[PBE] Au2Bi (No. 227), at 0.5 GPa: a-axis lattice constant = 8.069 Å, mass density = 15.24 g/cm3, mean distance to the closest neighbouring atom = 3.017 Å, minimum distance from Bi to its nearest neighbors = 3.345 Å, longest Bi–X distance (X = first-shell neighbor) = 3.494 Å, dilatation ΔV/V = -0.483 %; vs expt.: Au2Bi (maldonite (Cu2Mg type), Fd-3m) at ambient pressure: a = 7.958 Å (298 K, X-ray diffraction); Au2Bi (maldonite, Fd-3m) at ambient pressure: density 15.46 g/cm³ (directly measured)
[r²SCAN] Ta10Ge3Si3 (No. 42), +2% uniaxial strain along [100]: a-axis lattice constant = 9.489 Å, lattice constant b = 11.91 Å, lattice parameter c = 9.258 Å, mass density = 13.41 g/cm3, mean distance to the closest neighbouring atom = 2.603 Å, minimum distance from Ta to its nearest neighbors = 2.562 Å
[PBE] NaLaZr2O6 (No. 121), -1% biaxial strain in the (001) plane: a-axis lattice constant = 5.669 Å, lattice parameter c = 8.421 Å, mass density = 5.404 g/cm3, mean distance to the closest neighbouring atom = 2.183 Å, minimum distance from Na to its nearest neighbors = 2.675 Å, longest Na–X distance (X = first-shell neighbor) = 2.834 Å
[PBEsol] cubic CaTiO3 (No. 221): a-axis lattice constant = 3.849 Å, mass density = 3.960 g/cm3, mean distance to the closest neighbouring atom = 2.084 Å, minimum distance from Ti to its nearest neighbors = 1.924 Å, longest Ti–X distance (X = first-shell neighbor) = 1.924 Å; vs expt.: a = 3.81 Å (E2_1 (perovskite type), listed as cubic, diffraction); CaTiO3 (perovskite, Pnma): density 4 g/cm³ (specific gravity)
[PBE] Er2MnB4 (No. 72): a-axis lattice constant = 8.019 Å, lattice constant b = 10.11 Å, lattice parameter c = 5.164 Å
[PBEsol] TiNbCo6 (P-6m2): a-axis lattice constant = 5.075 Å, mean distance between the niobium site and the 12 closest atoms = 2.550 Å
[r²SCAN] Hg3Cd3STe5 (No. 47), at 1.5 GPa: a-axis lattice constant = 4.152 Å, lattice constant b = 6.019 Å, lattice parameter c = 12.61 Å, mass density = 8.475 g/cm3, mean distance to the closest neighbouring atom = 2.903 Å, minimum distance from Cd to its nearest neighbors = 2.744 Å
[PBEsol] TiTaRe2 (No. 47), -1% biaxial strain in the (010) plane: a-axis lattice constant = 3.091 Å, lattice constant b = 4.395 Å, lattice parameter c = 4.458 Å, mass density = 16.48 g/cm3, mean distance to the closest neighbouring atom = 2.687 Å, minimum distance from Ti to its nearest neighbors = 2.687 Å
[rev-vdW-DF2] Sn5Ge3O8 (No. 8), at 1.5 GPa: a-axis lattice constant = 4.877 Å, lattice constant b = 4.651 Å, lattice parameter c = 22.60 Å, mass density = 6.086 g/cm3, mean distance to the closest neighbouring atom = 2.030 Å, minimum distance from O to its nearest neighbors = 1.923 Å
[PBE+D3(BJ)] HfPtSe4 (No. 10), -1% biaxial strain in the (100) plane: a-axis lattice constant = 5.946 Å, lattice constant b = 3.703 Å, lattice parameter c = 6.040 Å, mass density = 8.615 g/cm3, mean distance to the closest neighbouring atom = 2.572 Å, minimum distance from Se to its nearest neighbors = 2.541 Å
[r²SCAN+D3(BJ)] GaB3N4 (No. 12): a-axis lattice constant = 27.28 Å, lattice constant b = 2.616 Å, lattice parameter c = 4.476 Å, mass density = 3.297 g/cm3, mean distance to the closest neighbouring atom = 1.507 Å, angle β between the conventional lattice vectors a and c = 94.22 degrees
[rev-vdW-DF2] WMoO6 (P21/m), +2% biaxial strain in the (001) plane: a-axis lattice constant = 3.917 Å, lattice constant b = 3.813 Å, lattice parameter c = 13.80 Å, mass density = 6.056 g/cm3, mean distance to the closest neighbouring atom = 1.792 Å, minimum distance from W to its nearest neighbors = 1.709 Å
[PBE] Hf2VCN2 (Immm), +2.4% biaxial strain in the (001) plane (remark: doubtful): a-axis lattice constant = 3.268 Å, lattice constant b = 4.496 Å, lattice parameter c = 9.353 Å, mass density = 10.82 g/cm3, mean distance to the closest neighbouring atom = 2.248 Å, minimum distance from N to its nearest neighbors = 2.248 Å
[PBE] zinc-blende GaN (F-43m), at 3 GPa: a-axis lattice constant = 4.524 Å, mass density = 6.008 g/cm3, mean distance to the closest neighbouring atom = 1.959 Å, mean distance between the gallium site and the 4 closest atoms = 1.959 Å; vs expt.: GaN (cubic, F-43m) at ambient pressure: a = 4.52 Å (300 K); GaN (zincblende, F-43m) at ambient pressure: density 6.095 g/cm³
[LDA] Sn4Ge3Si5 (No. 8): a-axis lattice constant = 11.37 Å, lattice constant b = 4.104 Å, lattice parameter c = 13.70 Å, mass density = 4.331 g/cm3, mean distance to the closest neighbouring atom = 2.429 Å, angle β between the conventional lattice vectors a and c = 90.51 degrees
[PBE] LuNi5 (No. 191), +2% uniaxial strain along [1-100]: a-axis lattice constant = 4.904 Å, lattice parameter c = 3.942 Å, mass density = 9.607 g/cm3, mean distance to the closest neighbouring atom = 2.478 Å, minimum distance from Lu to its nearest neighbors = 2.797 Å, longest Lu–X distance (X = first-shell neighbor) = 3.146 Å; vs expt.: unstrained LuNi5 (P6/mmm): a = 4.832 Å